{"formula": "Cu₂SiSe₃", "sg": "Cmc2₁", "case": "(100)-oriented surface, 5.7 Å film", "xc": "MACE-MPA-0 (machine-learned potential)", "surface energy γ [J/m^2]": 0.18}
{"formula": "ZrGa₂Al", "sg": "I4̄m2", "case": "(100)-oriented surface, 7.7 Å film", "xc": "MACE-MPA-0 (machine-learned potential)", "surface energy γ [J/m^2]": 1.53}
{"formula": "D019 WIr3", "sg": "P63/mmc", "case": "Ni substituting for W, 1 in 6", "xc": "DFT (r2SCAN)", "lattice parameter a [Å]": 5.491, "c-axis lattice parameter [Å]": 4.388, "⟨d⟩ from the doped site to its 12 NNs [Å]": 2.735, "change in average atomic volume [%]": -0.813}
{"formula": "Au₃Ag₂In₄", "sg": "P3m1", "case": "(112̄0)-oriented surface, 6.7 Å film", "xc": "WC", "remark": "doubtful: it includes the strain energy of another functional's geometry", "surface energy γ [J/m^2]": 0.86}
{"formula": "Zr₄InN₃", "sg": "P6₃/mmc", "case": "V_{N} (q = 0) defect (site 1 of 2), 48-atom cell", "xc": "hybrid DFT (HSE06)", "DOS near EF (about ±0.4 eV) [states/eV per atom]": 0.275}
{"formula": "MgAgCu2", "sg": "I-4m2", "case": "neutral Cu-on-Ag antisite, 32-atom cell", "xc": "DFT (PBEsol)", "DOS near EF (about ±0.4 eV) [states/eV per atom]": 0.299}
{"formula": "ordered Bi₂Se₀.₂₅S₁.₂₅Te₁.₅", "sg": "Pm", "xc": "PET-MAD-S 1.6+D3(BJ) (machine-learned potential)", "Hill-averaged shear modulus GH [GPa]": 16.56, "E_Hill [GPa]": 40.79, "maximum zone-centre phonon frequency ω_max of the modelled cell [cm^-1]": 252.2, "enthalpy of mixing ΔH_mix from the R3m end members Bi₄Se₃Te₃ and Bi₄S₃Te₃ [meV atom⁻¹]": -2.087, "νH": 0.232}
{"formula": "CrTi₂ZrN₄", "sg": "R3m", "case": "(112̄0)-oriented surface, 7.6 Å film", "xc": "hybrid DFT (HSE06)", "total magnetic moment per atom [μB/atom]": 0.36}
{"formula": "Zr2Pd3NiAl2", "sg": "P3m1", "case": "neutral Ni vacancy, 32-atom cell, from the pure elements", "xc": "DFT-LDA", "remark": "doubtful: it includes the strain energy of another functional's geometry", "E_f [eV]": 2.15}
{"formula": "1T-niobium disulfide", "experimental value": "NbS2 (P-3m1): a = 3.42, c = 5.938 Å (film, 293 K, synchrotron powder XRD); NbS2 (phase not stated): density = 4.6 g/cm³", "xc": "rVV10", "lattice parameter a [Å]": 3.412, "c-axis lattice parameter [Å]": 5.929, "volumetric mass density [g/cm³]": 4.362, "avg. NN distance rNN [Å]": 2.505, "mean Nb–neighbor distance (6 nearest neighbors) [Å]": 2.505}
{"formula": "Ni5Al2Ge", "sg": "C2/m", "case": "Cu substituting for Al, 1 in 8", "xc": "DFT (r2SCAN)", "remark": "doubtful: the average over energy may be far from the value at the Fermi level itself, and can even change the other way", "DOS near EF (about ±0.4 eV) [states/eV per atom]": 0.581}
{"formula": "ordered In₀.₅Al₀.₅P₀.₇₅As₀.₂₅", "sg": "Cmm2", "case": "V_{As} (q = 0) defect, 32-atom cell", "xc": "revTPSS", "total spin magnetic moment of the cell [μB]": 1, "maximum spin magnetic moment on a single atom [μB]": 0.069}
{"formula": "BaCaCuO₃", "sg": "P1̄", "case": "Rb_{Ba} defect, 1 in 6", "xc": "DFT (PBEsol)", "DOS near EF (about ±0.4 eV) [states/eV per atom]": 0.105}
{"formula": "orthorhombic LaYO3", "sg": "Pnma", "case": "Ta substituting for Y, 1 in 8", "xc": "r²SCAN+rVV10", "total spin magnetic moment of the cell [μB]": 2, "maximum spin magnetic moment on a single atom [μB]": 0.768}
{"formula": "Fe₅Co₃B₈", "sg": "Pmm2", "xc": "optB86b-vdW", "remark": "doubtful: it includes the strain energy of another functional's geometry", "heat of formation [eV/atom]": -0.39}
{"formula": "MgHfAs2", "sg": "R-3m", "case": "(11-20) surface, 7.6 Å film", "xc": "MS1", "computed direct band gap [eV]": 0.441}